Simulation summary

Task: estimate the BLYP result for calciotantite (CaTa4O11).
Answer: εs 51.3
Measurements on CaTa4O11 (P6322) find a static permittivity of 52.3 (along c, LCR meter).

Q: What does r²SCAN0 give for trigonal Se in P3221?
A: The εs is 5.8.
When Se (P3221) is measured, the static permittivity is 8.5 (hexagonal, 300 K).

Q: What does LDA give for orthorhombic MgTe2O5 in No. 60?
A: The εs is 16.8.
Experimentally, it has a static permittivity of 10.5 (ceramic, at 5.3 GHz).

Task: estimate the HSEsol result for orthorhombic SrGa2S4 in No. 70.
Answer: εs 8.5
In the lab, it shows a static permittivity of 14 (orthorhombic).

Task: estimate the revPBE+D3 result for c-Si (remark: D3 may have made this false).
Answer: εs 12.7
Experiment gives it a static permittivity of 11.8 (298 K).

Task: estimate the PBE+D3 result for diopside (CaMgSi2O6).
Answer: εs 8.5
Measurements on it find a static permittivity of 8.3 (monoclinic C2/c, ceramic, at 8-12 GHz, corrected for porosity).

Task: estimate the r²SCAN+D4, with HSE06's ε∞ result for orthorhombic BiMn2O5 in No. 55.
Answer: εs 25.5

Task: estimate the BLYP result for rock salt AgCl.
Answer: εs 20.7
In experiments on it, the static permittivity is 11.2 (298 K, at 1 MHz).